Calculated properties

| Formula | Space group | System | Functional | Remark | Result | measured |
|---|---|---|---|---|---|---|
| Mn2Co3Pt3 | Pmm2 | - | DFT (LDA) | - | magnetic moment per atom 1.26 μB per atom | - |
| Ruddlesden-Popper Ba2ZrO4 | I4/mmm | - | DFT-PBE | - | Hill-averaged shear modulus GH 56.64 GPa; Young's modulus (Voigt–Reuss–Hill average) 144.3 GPa; c11 207.2 GPa; c12 52.51 GPa; c13 64.04 GPa | - |
| Ba1 S2 | C2/c | +3% biaxial strain parallel to (001) | PET-OMAD-S+D3(BJ) (machine-learned potential) | - | energy difference ΔE with respect to the unstrained lattice 6.733 meV/atom; mean biaxial stress (tension positive) 1.282 GPa | - |
| Cr2CGe MAX phase | - | - | DFT-PBE | - | DOS within ~0.2 eV of EF 0.970 states/eV per atom; spin polarization P close to the Fermi level 8.52 %; highest spin moment of any atom 0.184 Bohr magnetons | - |
| L12 Pt3In | - | - | DFT-r2SCAN | - | c44 89.33 GPa; ν_VRH 0.354; longitudinal wave speed cL in a polycrystal 4.182 km/s; speed of sound (shear waves, polycrystal) 1.987 km/s; θD from elastic constants 263.2 K | Debye temperature = 272 K (Cu3Au type, calorimetric, extrapolated to 0 K) |
| wurtzite GaP | P63mc | - | WC | - | theoretical lowest direct bandgap 1.256 eV | GaP (P63mc): band gap = 2.19 eV (nanostructure, film, 10 K, photoluminescence excitation) |
| Hf3 Mo1 N2 | Amm2 | - | DFT-PBE | doubtful: it includes the strain energy of another functional's geometry | enthalpy of formation -0.96 eV atom⁻¹ | - |
| ordered Hf0.25Zr0.75O2 | C222 | +1.5% biaxial strain parallel to (100) | DFT (LDA) | without LO-TO splitting | maximum zone-center phonon frequency (no LO-TO splitting) 801 cm-1 | - |
| Au1 Ni1 Sn8 | C222 | uniaxially strained by -0.75% along [010] | DFT-PBE | - | DOS within ~0.2 eV of EF 0.372 states/eV per atom | - |
| rock-salt HfN | Fm-3m | - | PET-OMAD-S (machine-learned potential) | - | longitudinal wave speed cL in a polycrystal 5.822 km/s; speed of sound (shear waves, polycrystal) 3.369 km/s; θD from elastic constants 495.1 K | Debye temperature = 421 K (calorimetric) |
| C1 F1 K1 O3 Sr1 | P-6m2 | uniaxially strained by -0.75% along [0001] | DFT-r2SCAN | - | energy difference ΔE with respect to the unstrained lattice 0.296 meV/atom; axial stress under uniaxial loading (tensile positive) -0.807 GPa | - |
| Fe1 Ni1 | Pm-3m | - | WC | - | DOS within ~0.2 eV of EF 1.619 states/eV per atom; ⟨vF⟩ 2.648 10⁵ m/s; spin polarization P close to the Fermi level -78.58 %; highest spin moment of any atom 2.806 Bohr magnetons | Fe0.5Ni0.5 (alloy, Fm-3m): ordered moment = 2.54 μB (single crystal, for Fe, 300 K, disordered, neutron scattering) |
| gamma-CuI | - | - | GFN1-xTB (tight binding) | - | volume per atom 29.7 Å3/atom | volume = 29.08 Å³/atom (diffraction) |
| ScPb2TaS6 | Fm-3m | - | PET-MAD-S 1.6 (machine-learned potential) | - | enthalpy of formation -1.01 eV atom⁻¹ | - |
| Al1 Th1 | Cmcm | uniaxially strained by +3.6% along [100] | AM05 | - | DOS within ~0.2 eV of EF 0.992 states/eV per atom; ⟨vF⟩ 3.579 10⁵ m/s; energy difference ΔE with respect to the unstrained lattice 5.822 meV/atom; axial stress under uniaxial loading (tensile positive) 2.268 GPa | - |
| C4 Ge1 Pb5 | Imm2 | - | DFT-PBEsol | - | volume per atom 20.6 Å3/atom | - |
| N3 Ti1 V1 Zr1 | P3m1 | - | DFT-PBEsol | - | volume per atom 9.8 Å3/atom | - |
| Se4 V1 W1 | P-6m2 | - | vdW-DF2 | - | theoretical band gap Eg 0.00 eV | - |
| ordered Ta0.4Nb0.6N | P-6m2 | (0001) plane strained biaxially by +1.6%, remaining dimensions unchanged | DFT-PBEsol | - | theoretical band gap Eg 0.00 eV | - |
| Ge2 Sb1 Te5 V1 | P3m1 | uniaxially strained by +0.5% along [11-20] | rev-vdW-DF2 | - | volume per atom 27.8 Å3/atom | - |
| W3NbC4 | P4/mmm | - | MACE-MPA-0 (machine-learned potential) | - | c44 0.71 GPa | - |
| Ge2 Pt5 Ru1 Si1 | Pm | (100) plane strained biaxially by +2%, remaining dimensions unchanged | PET-OMat-S (machine-learned potential) | - | energy difference ΔE with respect to the unstrained lattice 13.38 meV/atom; mean biaxial stress (tension positive) 6.514 GPa | - |
| ordered In0.75Al0.25As | Cc | - | PET-OMat-S (machine-learned potential) | - | enthalpy of formation -0.28 eV atom⁻¹ | - |
| L10-ordered FePt | - | at p = 10 GPa | DFT-r2SCAN | - | magnetic moment per atom 1.74 μB per atom | FePt (P4/mmm) at ambient pressure: net moment = 1.7 μB/atom |